DFT results

We ran mBEEF on Zr2TaRu6Sn3 (space group Cmmm, no. 65) and found that its D(E) averaged from about 0.4 eV below to about 0.4 eV above E_F is 0.513 states/eV per atom.
We ran PBEsol on germanium diselenide (space group Pa-3, no. 205) and found that its softest optical mode frequency at q = 0 (negative if unstable) is 24.16 1/cm.
We ran HSE06 on Sr2BiH2 (space group I4/mmm, no. 139) and found that its D(E) averaged from about 0.4 eV below to about 0.4 eV above E_F is 0.133 states/eV per atom.
When Ir2PdGa3 (space group P4/mmm, no. 123) is calculated with HSE06, the calculated band gap is 0.00 eV.
We ran rVV10 on AsSeCl (space group C2/m, no. 12) (remark: without LO-TO splitting) and found that its highest-frequency Γ mode without LO–TO splitting is 254 1/cm.
We ran HSE06 on LaCu (space group P6_3/mmc, no. 194) and found that its calculated band gap is 0.00 eV.
We ran PBEsol on NaCd2GaO4 (space group I-42m, no. 121) and found that its enthalpy of formation is -1.47 eV atom⁻¹.
When SnGeSi6 (space group P-42m, no. 111) (-1.2% (001) biaxial strain) is calculated with PBEsol, the V/N is 21.6 Å^3/atom.
When LaTaN2O (space group Ima2, no. 46) is calculated with r2SCAN, the V/N is 13.3 Å^3/atom.
When ScLu2TaO7 (space group Cmcm, no. 63) is calculated with r2SCAN, the average high-frequency dielectric constant is 4.602 and the long-wavelength index of refraction (isotropic average) is 2.145.
We ran HSE06 on NbGe2 (space group Fddd) and found that its V/N is 16.1 Å^3/atom.
When Y4ZrTiZn6 (space group C2/m, no. 12) is calculated with r2SCAN (remark: doubtful: two programs disagree under PBEsol), the mean NN distance is 2.938 Å and the average nearest-neighbor distance at the 8-coordinate Ti site is 2.993 Å.
We ran PET-OMat-S (machine-learned potential) on In4AlGaN6 (space group Pm, no. 6) (-1% strain applied along the [100] axis) (remark: without LO-TO splitting) and found that its highest-frequency Γ mode without LO–TO splitting is 649 1/cm.
When Ag3Tl3Te5Se (space group Cm, no. 8) is calculated with HSE06, the D(E) averaged from about 0.4 eV below to about 0.4 eV above E_F is 0.509 states/eV per atom.
As measured, unstrained RhSn2 (I4/mcm) has a volume of 19.37 Å³/atom (diffraction). We ran r2SCAN on RhSn2 (space group I4/mcm, no. 140) (+1% (001) biaxial strain) and found that its V/N is 20.0 Å^3/atom.
When VPd2Au (space group P4/mmm, no. 123) is calculated with HSE06, the enthalpy of formation is -0.22 eV atom⁻¹.
When Au2SiS3 (space group Cc, no. 9) is calculated with PBEsol, the V/N is 20.8 Å^3/atom.
We ran PET-OMat-S (machine-learned potential) on Ga3AlSb4 (space group Amm2, no. 38) and found that its enthalpy of formation is -0.14 eV atom⁻¹.
We ran HSE06 on CaHg2ZnS4 (space group P3m1) and found that its calculated band gap is 1.38 eV.
When Be4TeS3 (space group Pm, no. 6) is calculated with HSE06, the calculated band gap is 2.48 eV.
When Pb3SiO8 (space group Cmmm, no. 65) is calculated with SCAN+rVV10, the calculated band gap is 0.00 eV.
As measured, Te (P3121) has a band gap of 0.35 eV (300 K). We ran BEEF-vdW on tellurium (space group Fmmm, no. 69) and found that its calculated band gap is 0.00 eV.
When Ba3Sr4O7 (space group Immm, no. 71) is calculated with PBEsol, the static relative permittivity is 53.6.
We ran r2SCAN+D3(BJ) on bismuth sulfochloride (space group P2_1/m, no. 11) (remark: without LO-TO splitting) and found that its highest-frequency Γ mode without LO–TO splitting is 273 1/cm.
We ran PET-OMat-S (machine-learned potential) on Hf3ZrCN3 (space group I4mm, no. 107) (remark: without LO-TO splitting) and found that its highest-frequency Γ mode without LO–TO splitting is 595 1/cm.
We ran r2SCAN+D3(BJ)-ATM on Mg2CdZnSe4 (space group Pmm2, no. 25) and found that its average high-frequency dielectric constant is 5.215 and its long-wavelength index of refraction (isotropic average) is 2.284.
When Sr2CaO3 (space group P-3m1) (+0.5% biaxial strain in the (0001) plane) is calculated with PET-OMat-S (machine-learned potential), the E_strained − E_unstrained is 0.470 meV per atom and the ⟨σ_∥⟩ (tension positive) is 0.914 GPa.
We ran PBEsol on MgTi5 (space group P-6m2) and found that its D(E) averaged from about 0.2 eV below to about 0.2 eV above E_F is 1.023 states/eV per atom, its direction-averaged Drude plasma frequency is 3.030 eV, its bare in-plane plasma frequency ω_p,ab is 3.558 eV, its bare c-axis plasma frequency ω_p,c is 1.493 eV, its bulk resistivity × MFP, directional mean is 15.69 10⁻¹⁶ Ω m² and its ab-plane ρ × λ is 11.61 10⁻¹⁶ Ω m².
When NiS (R3m) is measured, the volume is 14.02 Å³/atom (diffraction). We ran rVV10 on nickel(II) sulfide (space group R-3m, no. 166) and found that its V/N is 16.5 Å^3/atom.
We ran r2SCAN on TaNbMoSi6 (space group P2) and found that its ρ is 7.047 g/cm3, its mean NN distance is 2.549 Å, its unit cell dimension a is 4.709 Å, its b lattice parameter is 6.529 Å, its length of lattice vector c is 4.749 Å and its β (conventional cell) is 119.7 degrees.
We ran r2SCAN on MoRhCu2 (space group P4/mmm) and found that its D(E) averaged from about 0.2 eV below to about 0.2 eV above E_F is 1.126 states/eV per atom, its mean carrier speed at the Fermi energy is 3.045 10⁵ m/s, its direction-averaged Drude plasma frequency is 5.425 eV, its bare in-plane plasma frequency ω_p,ab is 5.900 eV, its bare c-axis plasma frequency ω_p,c is 4.320 eV and its bulk resistivity × MFP, directional mean is 6.641 10⁻¹⁶ Ω m².
When Rh4Fe (space group I4/m) is calculated with MACE-MPA-0 (machine-learned potential) (remark: not the ground state), the bulk modulus K is 248 GPa.